First-principles data

Q: What does PET-MAD-S 1.6 (machine-learned potential) give for hcp rhenium [P63/mmc, hexagonal] (-1.5% biaxial strain in the (10-10) plane)?
A: The E(ε) − E(0) is 10.27 meV per atom and the direction-averaged in-plane stress σip (positive for tension) is -7.463 GPa.

Q: What does DFT (PBEsol) give for InAlP2 [R-3m]?
A: The ΔHf is -0.19 eV per atom.

Task: estimate the DFT (PBEsol) result for fluorite-type PtGa2 [Fm-3m, cubic] (-2% biaxial strain in the (110) plane).
Answer: mean density of states in a window of roughly ±0.2 eV centred on EF 0.372 states/eV per atom, Fermi-surface average of vF 10.61 10⁵ m/s, ħω_p (directional average) 8.329 eV, ρ × λ (directional average) 8.019 10⁻¹⁶ Ω m² and direction-averaged in-plane stress σip (positive for tension) -3.193 GPa

Task: estimate the PET-OMAD-S (machine-learned potential) result for Mg4AgAu3 [Im-3m, cubic].
Answer: shear modulus (VRH average) 31.36 GPa, E_VRH 83.34 GPa, highest Gamma-point phonon wavenumber of the calculated cell 262.5 cm^-1, mixing energy relative to MgAg and MgAu in the Pm-3m structure -5.859 meV per atom, VRH Poisson's ratio 0.329 and polycrystalline P-wave velocity 3.587 km/s

Q: What does DFT (PBEsol) give for wurtzite GaN [P63mc]?
A: The single-crystal elastic constant C33 is 383.3 GPa, the single-crystal elastic constant C44 is 92.09 GPa, the VRH Poisson's ratio is 0.259, the empirically estimated Vickers hardness is 16.34 GPa, the polycrystalline P-wave velocity is 7.374 km/s and the polycrystalline transverse sound velocity is 4.204 km/s.
When GaN (P63mc) is measured, the C33 is 398 GPa (wurtzite, single crystal, bulk), the C44 is 105 GPa (298 K), the Poisson's ratio is 0.18 (single crystal, 298 K), the microindentation hardness is 10.2 GPa (wurtzite), the longitudinal speed of sound is 7.799 km/s (single crystal, average of measured single-crystal elastic constants) and the transverse speed of sound is 4.44 km/s (from the single-crystal elastic constants).

Q: What does DFT (PBEsol) give for TiSiC2 [P3m1, trigonal]?
A: The ΔHf is -0.11 eV per atom.

Q: What does MS2 give for fluorite CdF2 [Fm-3m] (+1.6% biaxial strain in the (001) plane)?
A: The E(ε) − E(0) is 3.509 meV per atom and the direction-averaged in-plane stress σip (positive for tension) is 3.058 GPa.

Task: estimate the DFT (PBEsol) result for Ti2InC MAX phase (at 7.5 GPa).
Answer: mean density of states in a window of roughly ±0.2 eV centred on EF 0.298 states/eV per atom

Q: What does DFT (PBE) give for magnesium germanium nitride (MgGeN2) [R3m, rhombohedral] (-1.2% biaxial strain in the (0001) plane) (remark: doubtful: the gap is so narrow that the bands may be crossed or inverted)?
A: The calculated minimum direct energy gap is 0.132 eV.
In experiments on MgGeN2 (Pna21), the band gap is 4.28 eV (film, optical transmittance).

Task: estimate the DFT (PBEsol) result for HfTaVC2 [R3m, rhombohedral].
Answer: calculated band gap 0.00 eV

Task: estimate the DFT (LDA) result for chalcopyrite LiGaTe2 [I-42d] (at 0.5 GPa).
Answer: calculated minimum direct energy gap 1.858 eV
Experiment gives LiGaTe2 (chalcopyrite, I-42d) at ambient pressure a band gap of 2.41 eV (single crystal, 298 K).

Q: What does DFT (PBEsol) give for hexagonal potassium antimonide?
A: The cell length a is 6.020 Å, the lattice parameter c is 10.69 Å, the calculated density is 2.367 g cm⁻³ and the mean distance to the closest neighbouring atom is 3.510 Å.
As measured, it has a = 6.025, c = 10.693 Å (Na3As type) and a density of 2.35 g/cm³ (hexagonal, calculated from crystal structure).

Task: estimate the vdW-DF-cx result for HfTaCu2 [P-6m2] (on the lattice of TiTaCu2).
Answer: mean density of states in a window of roughly ±0.2 eV centred on EF 0.701 states/eV per atom and Fermi-surface average of vF 3.316 10⁵ m/s

Q: What does DFT (PBE) give for rock salt hafnium carbide [Fm-3m, cubic]?
A: The mean density of states in a window of roughly ±0.2 eV centred on EF is 0.142 states/eV per atom.

Task: estimate the optB88-vdW result for HfSiC2 [P3m1].
Answer: harmonic mean of the directional hole effective masses 0.882 m_e

Q: What does WC give for hexagonal close-packed magnesium (remark: doubtful)?
A: The Fermi-surface average of vF is 9.364 10⁵ m/s.